Simulation summary

optB86b-vdW predicts that NbI3Br2 in P63/mmc has a volume of 42.7 Å³ per atom.

r²SCAN gives LiBaAgS2 in P42/mmc, no. 131 a volume of 21.7 Å³ per atom.

r²SCAN gives La2YP2 in I4/mmm, no. 139 a volume of 30.4 Å³ per atom.

r²SCAN gives SrAgP in P-62m, no. 189 a volume of 22.4 Å³ per atom. Measurements on SrAgP (P63/mmc) find a volume of 23.09 Å³/atom (diffraction).

r2SCAN+U gives MgFeO2 in I41/a, no. 88 a volume of 9.8 Å³ per atom.

r2SCAN+rVV10 gives LiEuAs in P63/mmc a volume of 21.8 Å³ per atom.

GGA-PBE gives CsTlLuF5 in P-1, no. 2 a volume of 20.5 Å³ per atom.

r2SCAN+rVV10 predicts that Pb3Te2Se in Imm2, no. 44 has a volume of 32.5 Å³ per atom.

r2SCAN+rVV10 predicts that Ba2TeF2 in P4/mmm, no. 123 has a volume of 26.6 Å³ per atom.

r2SCAN+U predicts that Li3Ag2FeCl8 in P-3m1, no. 164 has a volume of 21.5 Å³ per atom.

r²SCAN predicts that BiMnRuO6 in P42nm, no. 102 has a volume of 11.6 Å³ per atom.

GGA-PBE predicts that Li5AlSi2 in P-6m2, no. 187 has a volume of 16.5 Å³ per atom.

r²SCAN predicts that Li4CuCl5 in P2/c, no. 13 has a volume of 17.8 Å³ per atom.

r2SCAN+rVV10 gives Cs2SiP2 in Ibam, no. 72 a volume of 32.3 Å³ per atom. Experiment gives it a volume of 32.66 Å³/atom (diffraction).

r2SCAN+rVV10 gives La2O2Cl in I4/mmm, no. 139 a volume of 22.3 Å³ per atom.

r2SCAN+rVV10 gives BeScNS in P63mc, no. 186 a volume of 13.3 Å³ per atom.

r²SCAN predicts that BaMn2N2 in P-3m1 has a volume of 14.7 Å³ per atom.

r²SCAN predicts that CaBe(OH)4 in Cc, no. 9 has a volume of 8.2 Å³ per atom.

r²SCAN gives LiGaH4 in Cc, no. 9 a volume of 14.3 Å³ per atom.

r²SCAN predicts that Co2OsPd2 in P4/mmm, no. 123 has a volume of 13.2 Å³ per atom.

r²SCAN predicts that Ni3Fe3O8 in C2/m, no. 12 has a volume of 10.0 Å³ per atom.

r2SCAN+U predicts that BaSrMn2O6 in Fm-3m, no. 225 has a volume of 11.5 Å³ per atom.

r2SCAN+rVV10 predicts that Ba4Ca5P6 in P31m, no. 157 has a volume of 31.6 Å³ per atom.

r2SCAN+rVV10 predicts that CaBiO2I in Amm2 has a volume of 22.4 Å³ per atom.